B2 PdAl (#221), -1.6% uniaxial strain along [110]; PBEsol; density of states within about 0.2 eV of the Fermi level: 0.315 states/eV per atom; energy relative to the unstrained cell: 1.267 meV/atom; uniaxial stress, positive in tension: -2.127 GPa
AgGaSe2 (P3m1); PBEsol; energy of formation: -0.28 eV/atom; vs measured: AgGaSe2 (I-42d): formation enthalpy = -239.4 kJ/mol (298 K, EMF)
tetragonal lead zirconate titanate 50/50 (Pb₂ZrTiO₆) (#87), -0.8% biaxial strain in the (001) plane; PET-OMat-S (machine-learned potential); volume: 13.3 Å³/atom
cubic perovskite strontium hafnium oxide; LDA; volume: 13.5 Å³/atom
WS2 (P63/mmc), +3% biaxial strain in the (0001) plane, other dimensions held; PET-OMAD-S+D3(BJ) (machine-learned potential); energy relative to the unstrained cell: 28.89 meV/atom; mean in-plane stress, positive in tension: 8.835 GPa
tetragonal BZrN₂Cl (#119); LDA (remark: without LO-TO splitting); top optical phonon: 1670 cm-1
orthorhombic neodymium oxide bromide (NdOBr) (#67), +1.5% uniaxial strain along [100]; MACE-MPA-0 (machine-learned potential); energy relative to the unstrained cell: 1.500 meV/atom; uniaxial stress, positive in tension: 1.547 GPa
La2YLuO6 (P3m1); PBE; calculated smallest direct gap: 4.221 eV
delta-vanadium(III) nitride; r2SCAN; density of states within about 0.2 eV of the Fermi level: 0.836 states/eV per atom; mean Fermi velocity: 4.452 10⁵ m/s
tetragonal TiPbLi₂O₄ (#119); r2SCAN; calculated band gap: 0.55 eV
tetragonal NbTiSr₂O₆ (#123), +1.6% biaxial strain in the (100) plane; PET-MAD-S 1.6 (machine-learned potential); volume: 12.8 Å³/atom
hexagonal Sn₆Co₆Mg (#191); LDA; density of states within about 0.4 eV of the Fermi level: 0.959 states/eV per atom
tetragonal SnHf₂Sr₃O₉ (#123), at 5 GPa; r2SCAN; change in volume: -2.651 %
bulk Janus 3R-MoSSe, +1% uniaxial strain along [11-20]; PBE+D3(BJ); volume: 18.4 Å³/atom
ordered PtS₀.₅Se₁.₅, atomically thin sheet; PBE+D3(BJ); lattice constant a: 3.685 Å; lattice constant b: 6.379 Å; mean distance to the nearest neighbour: 2.460 Å; height between the outermost atoms: 7.590 Å
BiInBr6, sheet; LDA; electron affinity: 4.26 eV
trigonal PbSiC₂ (#156), on the lattice of SnSiC2; HSE06@PBE; calculated smallest direct gap: 1.393 eV
trigonal Zr₂S₂SeTe (#156); LDA; volume: 23.3 Å³/atom
InTe (R3m); PBE+D3(BJ); density: 5.723 g/cm³; mean distance to the nearest neighbour: 2.825 Å; lattice constant a: 4.324 Å; lattice constant c: 26.07 Å; shortest distance from In to another atom: 2.789 Å; vs measured: InTe (I4/mcm): density = 6.29 g/cm³ (298 K)
monoclinic In₄PAs₂Sb (#6); MACE-MPA-0 (machine-learned potential); bulk modulus: 51 GPa
paraelectric hexagonal yttrium manganate (#194), spins ferromagnetic; PBEsol; lattice constant a: 3.565 Å; lattice constant c: 11.17 Å; density: 5.183 g/cm³; mean distance to the nearest neighbour: 1.976 Å; vs measured: YMnO3 (hexagonal, P63cm): density = 5.14 g/cm³ (single crystal)
hexagonal close-packed aluminium; revPBE; density of states within about 0.2 eV of the Fermi level: 0.420 states/eV per atom; mean Fermi velocity: 14.75 10⁵ m/s; shear modulus (Hill average): 24.06 GPa; Young's modulus (Hill average): 65.39 GPa; elastic constant C11: 129.8 GPa; elastic constant C12: 62.28 GPa; vs measured: Al (Fm-3m): shear modulus = 26.1 GPa, Young's modulus = 71 GPa (in tension)
tetragonal Mn2Sb (P4/nmm); vdW-DF2 (remark: not the ground state); net moment: 2.39 μB/atom; vs measured: saturation moment per atom = 0.633 μB
fluorite CdF2 (Fm-3m); GW (G0W0 from LDA); calculated band gap: 5.58 eV; vs measured: band gap = 7.8 eV (an indirect gap, at an unstated temperature)
rhombohedral PdFe₃Na₃O₈ (#166); PBEsol (remark: not the ground state; doubtful: the cells may be in different spin or electronic states, so their differences needn't come from the stated change); net moment: 0.93 μB/atom
tetragonal FeCoN₂ (#115); PET-OMat-S (machine-learned potential) (remark: without LO-TO splitting); top optical phonon: 611 cm-1
tetragonal Sn₂LaKO₆ (#123), +1.6% biaxial strain in the (001) plane; MACE-MPA-0 (machine-learned potential); energy relative to the unstrained cell: 6.007 meV/atom; mean in-plane stress, positive in tension: 4.237 GPa
tetragonal GeSc₂Te₄ (#119); PET-MAD-S 1.6 (machine-learned potential); volume: 29.5 Å³/atom
monoclinic AlScYN₃ (#12); PBEsol (remark: doubtful: the gap is so narrow that the bands may be inverted); mean electron mass: 0.18 m_e
tetragonal InMg₆LiO₈ (#123), -0.75% biaxial strain in the (110) plane; PBE; energy relative to the unstrained cell: 1.294 meV/atom; mean in-plane stress, positive in tension: -2.459 GPa
NaCl-type copper monochloride; PBEsol; bulk modulus: 75 GPa; vs measured: CuCl (sphalerite, F-43m): bulk modulus = 39.3 GPa
rhombohedral NiCoMn₂Sb₂ (#160), at 6 GPa; PBEsol; density of states within about 0.2 eV of the Fermi level: 0.332 states/eV per atom; spin polarisation near the Fermi level: 99.65 %; largest spin moment on one atom: 3.326 μB